DFT results

## H<sub>2</sub>CoO<sub>2</sub> (P-3m1)
rev-vdW-DF2 results
formation energy: -0.9 eV per atom
experiment: formation enthalpy = -539.7 kJ/mol (pink, 298.15 K)

## copper lead oxide Cu<sub>2</sub>PbO<sub>2</sub> (C2/c)
SCAN results
electron effective mass: 0.41 electron masses

## Mo<sub>2</sub>S<sub>2</sub>SeTe, nanosheet
PBE results
formation energy: -0.6 eV per atom

## NiCu2Al6 (P-3m1)
PBEsol results
volume: 15 Å³ per atom

## titanium palladium silicide TiPdSi<sub>2</sub> (Pmc2<sub>1</sub>)
r2SCAN results
formation energy: -0.5 eV per atom

## intermetallic La<sub>3</sub>Sn (Pm-3m)
PBE results
density of states within about 0.2 eV of the Fermi level: 1.372 states/eV per atom
mean Fermi velocity: 3.102 10⁵ m/s

## Mg2SiO4 (P-3m1), started as C2/m
r2SCAN results
density: 3.124 g/cm³
mean distance to the nearest neighbour: 1.768 Å
lattice constant a: 6.055 Å
lattice constant c: 4.710 Å
shortest distance from Mg to another atom: 1.995 Å
experiment: Mg2SiO4 (orthorhombic, Pnma): density = 3.21 g/cm³ (298 K)

## barium calcium vanadium oxide BaCaV<sub>2</sub>O<sub>6</sub> (P4/mmm)
PBE results
formation energy: -2.7 eV per atom

## W<sub>4</sub>S<sub>3</sub>Se<sub>5</sub> (P3m1), +2% biaxial strain in the (0001) plane
PBE+D3(BJ) results
electron effective mass: 0.47 electron masses

## manganese gold nickel germanide MnAuNiGe (F-43m)
PBEsol results
remark: without LO-TO splitting
highest zone-center phonon: 192 cm⁻¹

## zincblende boron monophosphide
r2SCAN results
electron effective mass: 0.30 electron masses
experiment: electron mass = 0.67 m_e (zincblende, 300 K)

## GaAl<sub>5</sub>P<sub>3</sub>As<sub>3</sub> (P3m1)
LDA results
hole mass (harmonic mean over directions): 0.288 m_e

## erniggliite (Tl<sub>2</sub>As<sub>2</sub>SnS<sub>6</sub>), +1.2% biaxial strain in the (0001) plane
r2SCAN results
strain normal to the (0001) plane: -0.815 %

## sinoite (disilicon dinitride oxide)
revPBE+D3(BJ) results
volume: 12 Å³ per atom
experiment: volume = 11.82 Å³/atom (diffraction)

## barium monogermanide (Cmcm)
PBE results
volume: 34 Å³ per atom
experiment: volume = 32.45 Å³/atom (diffraction)

## GeTiO<sub>4</sub> (Cmmm)
optB88-vdW results
calculated smallest direct gap: 1.173 eV

## BaSc<sub>2</sub>B<sub>2</sub>O<sub>7</sub> (R32)
r2SCAN+rVV10 results
hole mass (harmonic mean over directions): 2.463 m_e

## zeta-Fe2N-type tungsten hemicarbide, +2.4% uniaxial strain along [001]
PBEsol results
lattice constant a: 4.667 Å
lattice constant b: 6.021 Å
lattice constant c: 5.306 Å
density: 16.91 g/cm³
mean distance to the nearest neighbour: 2.100 Å
shortest distance from W to its first shell of neighbours: 2.100 Å
experiment: W2C (Pbcn): a = 4.719, b = 6.017, c = 5.181 Å (single crystal, single-crystal X-ray diffraction, on the paper's own axes); unstrained W2C (hexagonal close-packed, P63/mmc): density = 17.2 g/cm³ (directly measured density)

## HfGe<sub>2</sub>SiO<sub>8</sub> (C2)
RPBE results
remark: doubtful: it includes the strain energy of another functional's geometry
formation energy: -2.1 eV per atom

## In3AlP2As2 (Cm)
HSE06@PBE results
calculated band gap: 1.4 eV

## PbSnS2 (R-3m)
AM05 results
volume: 25 Å³ per atom

## Ba<sub>2</sub>NF (P-3m1), +1.5% biaxial strain in the (0001) plane
GLLB-SC results
remark: doubtful
hole mass (harmonic mean over directions): 3.513 m_e

## TiSn3S8 (R-3m), -1% uniaxial strain along [1-100]
r2SCAN results
mean transverse strain: 0.244 %

## Hg<sub>2</sub>SeTe (P-4m2)
rev-vdW-DF2 results
remark: without LO-TO splitting
highest zone-center phonon: 142 cm⁻¹

## SnSiO4 (Pmma)
SevenNet-0 (machine-learned potential) results
remark: without LO-TO splitting
highest zone-center phonon: 1098 cm⁻¹

## InBSb2 (R3m)
LDA results
volume: 25 Å³ per atom

## hafnium zirconate (P-4m2), +3.6% biaxial strain in the (001) plane, other dimensions held
PBEsol results
calculated smallest direct gap: 3.685 eV

## Au<sub>3</sub>TaS<sub>2</sub>Te<sub>2</sub> (Cmm2), -2.4% biaxial strain in the (010) plane
HSE06@PBE results
calculated band gap: 1.4 eV

## InAlNBr (R3m)
rev-vdW-DF2 results
formation energy: -0.2 eV per atom

## NiIrCo (P3m1)
PBEsol results
remark: doubtful
volume: 12 Å³ per atom

## GaB<sub>3</sub>N<sub>3</sub>P (P3m1)
r2SCAN+D3(BJ) results
density: 2.779 g/cm³
mean distance to the nearest neighbour: 1.684 Å
lattice constant a: 2.875 Å
lattice constant c: 14.62 Å
mean distance from the Ga site to its 3 nearest neighbours: 1.716 Å

## Be2Zn3S4Se (R3m), +2.4% uniaxial strain along [11-20]
PET-MAD-S 1.6 (machine-learned potential) results
volume: 18 Å³ per atom